compound  symmetry  case  theory  volume [Å³ per atom]  experimental value
ZnNiLa2  Amm2  P = 3 GPa  PBEsol  22.6  -
In2GaP3  I-4m2  -2.25% biaxial strain in the (001) plane  PBEsol  23.0  -
Heusler SnFe2Ti  -  -  r²SCAN  13.4  volume = 14.01 Å³/atom (diffraction)
SnInTi6  P-6m2  -  LDA  16.8  -